{"formula": "HfIrTe", "sg": "F-43m", "xc": "rev-vdW-DF2", "calculated band gap [eV]": 0.00}
{"formula": "BeNaSb", "sg": "#194", "xc": "HSE06", "calculated band gap [eV]": 1.45}
{"formula": "Cu2OF2", "sg": "#15", "xc": "r²SCAN", "calculated band gap [eV]": 1.20}
{"formula": "Al4CuAs3Se2", "sg": "#119", "xc": "HSE06", "calculated band gap [eV]": 1.89}
{"formula": "Sn3In3Lu2", "sg": "#166", "xc": "r2SCAN+rVV10", "calculated band gap [eV]": 0.00}
{"formula": "α-MoTe2", "experimental value": "band gap = 0.88 eV (2H, 300 K, infrared measurement at ambient conditions)", "xc": "HSE06", "calculated band gap [eV]": 1.19}
{"formula": "K2CsAs7P4", "sg": "#1", "xc": "HSE06", "calculated band gap [eV]": 2.25}
{"formula": "KGeCl2F", "sg": "#11", "xc": "HSE06", "calculated band gap [eV]": 5.15}
{"formula": "KBa(N3)2F", "sg": "I4/mcm", "xc": "HSE06", "calculated band gap [eV]": 4.29}
{"formula": "BiTl2HgAu2", "sg": "#42", "xc": "PBE", "calculated band gap [eV]": 0.00}
{"formula": "NaBeBN2", "sg": "Ima2", "xc": "DD-RSH-CAM", "calculated band gap [eV]": 5.22}
{"formula": "RbAuO2", "sg": "Cmcm", "xc": "DD-r2SCANH with spin-orbit coupling", "calculated band gap [eV]": 4.96}
{"formula": "Ga2SrSe4", "sg": "#125", "xc": "HSE06", "calculated band gap [eV]": 2.67}
{"formula": "Sm6Mn3Sb4O6", "sg": "Immm", "xc": "r²SCAN", "remark": "4f levels left out", "calculated band gap [eV]": 0.00}
{"formula": "LiF", "sg": "#194", "experimental value": "LiF (Fm-3m): band gap = 13.6 eV (direct, at zone centre)", "xc": "HSE06", "calculated band gap [eV]": 9.98}
{"formula": "GeF3", "sg": "#148", "xc": "DD-r2SCANH with spin-orbit coupling", "calculated band gap [eV]": 7.97}
{"formula": "rock-salt PbTe", "sg": "Fm-3m", "experimental value": "band gap = 0.31 eV (rock salt, 300 K)", "xc": "HSE06", "calculated band gap [eV]": 1.16}
{"formula": "PtLi2H6", "sg": "#225", "xc": "HSE06", "calculated band gap [eV]": 3.90}
{"formula": "BaK2O2", "sg": "#164", "xc": "HSE06", "calculated band gap [eV]": 3.76}
{"formula": "Li2B4O7", "sg": "#110", "experimental value": "optical gap = 7.3 eV (absorption edge)", "xc": "DD-r2SCANH", "calculated band gap [eV]": 10.22}
{"formula": "ScInBr6", "sg": "R3", "xc": "an optimally tuned hybrid with spin-orbit coupling", "calculated band gap [eV]": 4.93}
{"formula": "ordered SnBr1.5Cl1.5", "sg": "#146", "xc": "HSE06", "calculated band gap [eV]": 2.26}
{"formula": "Pb2Na5H", "sg": "#71", "xc": "r²SCAN", "calculated band gap [eV]": 0.00}
{"formula": "HgPdBa", "sg": "#194", "xc": "r²SCAN", "calculated band gap [eV]": 0.00}